First-principles data

Compound, Space group, System, Method, Remark, Result, expt.
ScAlO3, "R3c, rhombohedral", "germanium incorporated on the aluminum sublattice, 1 out of 8", PET-OMat-S (machine-learned potential), -, substitution energy 4.66 eV, -
MoSeTe, P63mc, "sheet, 3 layers", rev-vdW-DF2, doubtful: the gap is so narrow that the bands may be crossed or inverted, calculated direct band gap 0.131 eV, -
thortveitite-type In2Si2O7, -, -, HSE06@PBE, -, calculated band gap 4.44 eV, -
In2AlGaS2Te2, "C2, monoclinic", -, PET-OMAD-S (machine-learned potential), doubtful: the cell and its end members may not have kept one structure, InGaSTe–InAlSTe mixing energy (C2 endmembers as reference) 66.45 meV/atom, -
LiNiO2, "I41/amd, tetragonal", "(001) facet, 8.3-Å-thick slab", PBEsol, -, WF 5.01 eV, -
RuCoAl2, "P4/mmm, tetragonal", "(110) facet, 10.3-Å-thick slab", LDA (VWN), doubtful: it includes the strain energy of another functional's geometry, specific surface energy 2.61 J m-2, -
Al5GaN6, "P31m, trigonal", -, PBEsol, -, lowest zone-center optical phonon frequency (negative if imaginary) 202.2 cm^-1; mean clamped-ion dielectric constant 4.743; isotropically averaged refractive index n(λ → ∞) 2.178; ne − no 0.048, -
Hf3Sb, "P63/mmc, hexagonal", "(0001) facet, 5.1-Å-thick slab", PBE+rVV10L, doubtful: it includes the strain energy of another functional's geometry, specific surface energy 1.43 J m-2, -
PbBi2TiO6, "R3, rhombohedral", "neutral vacant bismuth site (site 1 of 2), pure-element reservoirs, 30-atom supercell", vdW-DF-C09, doubtful: it includes the strain energy of another functional's geometry, energy of formation 4.36 eV, -
scheelite-type PbWO4, I41/a, "(001) surface, 6.0 Å film", MS2, -, electron affinity 3.47 eV, -
Ti2AuCu, P4mm, "(110) surface, 6.8 Å film", r²SCAN, -, density of states within about 0.2 eV of the Fermi energy 0.928 states/eV per atom, -
Pd2GaSb, Pmn21, "(100) surface, 5.6 Å film", PBE, -, WF 4.54 eV, -
AlSb, "F-43m, cubic", -, PBEsol, -, lattice parameter a 6.156 Å, "a = 6.136 Å (sphalerite, 298 K)"
InAlN2, "P3m1, trigonal", -, mBJ, -, calculated max. energy gap near EF 1.899 eV; calculated HOMO-LUMO gap 1.899 eV, "Al0.5In0.5N (alloy, wurtzite, P63mc): optical gap 2.56 eV (film, sputtered on sapphire, degenerate n-type 10^20-10^21 cm-3, Burstein-Moss shifted)"
LiTi3S6, "P-3m1, trigonal", "zirconium incorporated on the titanium sublattice (site 2 of 2), 1 out of 9", PBE+D3(BJ), doubtful, density of states within about 0.4 eV of the Fermi energy 0.346 states/eV per atom, -
Ta3WN4, "Imm2, orthorhombic", "(100) facet, 4.4-Å-thick slab", PBEsol, -, specific surface energy 3.22 J m-2, -
ScInSe3, "P3m1, trigonal", "2D form, 1L nanosheet", rev-vdW-DF2, doubtful, ionization energy 4.95 eV, -
BN, F-43m, "(110) surface, 16.7 Å film", PBE, -, specific surface energy 2.78 J m-2, -
Hf2ZrTa3N6, P3m1, "neutral Hf-on-Ta antisite (site 1 of 3), 48-atom cell, from the pure elements", r2SCAN+D3(BJ), doubtful: it includes the strain energy of another functional's geometry, energy of formation -1.20 eV, -
In3Ga2AlN6, "Cm, monoclinic", -, PET-OMAD-S (machine-learned potential), -, bulk modulus K 156 GPa, -
fluorite-type LuH2, Fm-3m, "(110) surface, 14.2 Å film", PBEsol, -, density of states within about 0.2 eV of the Fermi energy 0.203 states/eV per atom, -
γ-MoC, "P-6m2, hexagonal", "neutral vacant carbon site, 36-atom host supercell, Mo-rich regime", r2SCAN+rVV10+SOC, doubtful: it includes the strain energy of another functional's geometry, energy of formation 1.84 eV, -
ZrSnSe4, "P2/m, monoclinic", "2D form, 1L nanosheet", LDA, -, density of states within about 0.2 eV of the Fermi energy 0.215 states/eV per atom, -
MoPt2-type VPt2, "Immm, orthorhombic", -, PBE, -, enthalpy of formation -0.56 eV atom⁻¹, formation enthalpy -111.6 kJ/mol (direct synthesis calorimetry at 1473 K)